Computed values

KFeSe2 (space group C2/c) by DFT-r2SCAN => average volume per atom 28.1 Å^3/atom
Tl5Tm2Bi3Te10 (space group P2/m) by r2SCAN+rVV10 => average volume per atom 34.1 Å^3/atom
TiNb2Mo (space group No. 225) by DFT-r2SCAN => average volume per atom 17.1 Å^3/atom
Mg3NiO4 (space group No. 123) by r2SCAN+U+rVV10 => average volume per atom 9.2 Å^3/atom
K2PdSe2 (space group No. 71) by DFT-PBE => average volume per atom 28.1 Å^3/atom
NiFeSiO4 (space group No. 74) by r2SCAN+U => average volume per atom 9.7 Å^3/atom
Ba2CaAs2 (space group No. 36) by DFT-PBE => average volume per atom 36.4 Å^3/atom
RbTlCl3 (space group No. 225) by r2SCAN+rVV10 => average volume per atom 33.3 Å^3/atom
PbPdO2 (space group No. 74) by r2SCAN+rVV10 => average volume per atom 14.9 Å^3/atom [measured: volume = 15.05 Å³/atom (diffraction)]
SrNi (space group P63/mmc) by DFT-r2SCAN => average volume per atom 29.8 Å^3/atom
AuP (space group No. 139) by DFT-r2SCAN => average volume per atom 25.9 Å^3/atom
LaRuCuP2 (space group No. 129), spin polarization neglected by DFT-r2SCAN => average volume per atom 17.5 Å^3/atom
PbHgF6 (space group No. 148) by DFT-r2SCAN => average volume per atom 16.0 Å^3/atom
Tl2Cd3Se4 (space group Pnma) by r2SCAN+rVV10 => average volume per atom 28.3 Å^3/atom
TiO2 (space group No. 12) by DFT-r2SCAN => average volume per atom 11.8 Å^3/atom [measured: TiO2 (P42/mnm): volume = 10.39 Å³/atom (diffraction)]
YFeNiGeSi (space group No. 44) by DFT-r2SCAN => average volume per atom 15.7 Å^3/atom
LuOCl (space group No. 166) by r2SCAN+rVV10 => average volume per atom 18.1 Å^3/atom
Fe6SiP2 (space group No. 189) by DFT-r2SCAN => average volume per atom 11.4 Å^3/atom
SmPtH5 (space group Pmc21) by DFT-r2SCAN => average volume per atom 9.6 Å^3/atom
LaScF6 (space group No. 225) by DFT-r2SCAN => average volume per atom 20.6 Å^3/atom
CoCrF6 (space group No. 14) by r2SCAN+U => average volume per atom 12.1 Å^3/atom
Cs2P4S11 (space group No. 5) by DFT-r2SCAN => average volume per atom 28.0 Å^3/atom
Ba3LaCu3NiO8 (space group C2/c) by DFT-r2SCAN => average volume per atom 15.0 Å^3/atom
Li2Ag2SiTe4 (space group I-42m) by DFT-r2SCAN => average volume per atom 27.2 Å^3/atom